ZrSiTe (P4/nmm): calculated and measured properties

### Volume
| source | value | notes |
|---|---|---|
| DFT (PBEsol) | 20.79 Å³/atom | calculated |
| MACE-MPA-0+D3(BJ) (machine-learned potential) | 20.36 Å³/atom | calculated |
| rev-vdW-DF2 | 21.77 Å³/atom | calculated |
| HSE06+D3 | 19.69 Å³/atom | calculated |
| PBE+D3(BJ) | 20.55 Å³/atom | calculated |
| r²SCAN+D3(BJ) | 22.34 Å³/atom | calculated |
| SCAN+rVV10 | 22.41 Å³/atom | calculated |
| DFT (PBE) | 23.11 Å³/atom | calculated |
| r²SCAN+D4 | 22.6 Å³/atom | calculated |
| r2SCAN meta-GGA | 23.28 Å³/atom | calculated |
| DFT-LDA | 20.45 Å³/atom | calculated |
| r²SCAN+rVV10 | 22.33 Å³/atom | calculated |
| PET-OMAD-S+D3(BJ) (machine-learned potential) | 19.53 Å³/atom | calculated |
| PET-OMAD-S (machine-learned potential) | 20.85 Å³/atom | calculated |
| measured | 21.58 Å³/atom | diffraction |
| measured | 21.66 Å³/atom | 295 K, diffraction |

### Density
| source | value | notes |
|---|---|---|
| rev-vdW-DF2 | 6.28 g/cm³ | calculated |
| DFT (PBEsol) | 6.57 g/cm³ | calculated |
| DFT-LDA | 6.74 g/cm³ | calculated |
| r²SCAN+rVV10 | 6.12 g/cm³ | calculated |
| r²SCAN+D4 | 6.05 g/cm³ | calculated |
| r²SCAN+D3(BJ) | 6.118 g/cm³ | calculated |
| optB86b-vdW | 6.34 g/cm³ | calculated |
| optB88-vdW | 6.03 g/cm³ | calculated |
| DFT (PBE) | 5.86 g/cm³ | calculated |
| HSE06+D3 | 6.94 g/cm³ | calculated |
| PBE+D3(BJ) | 6.652 g/cm³ | calculated |
| r2SCAN meta-GGA | 5.87 g/cm³ | calculated |
| measured | 6.309 g/cm³ | tetragonal, X-ray density from lattice parameters |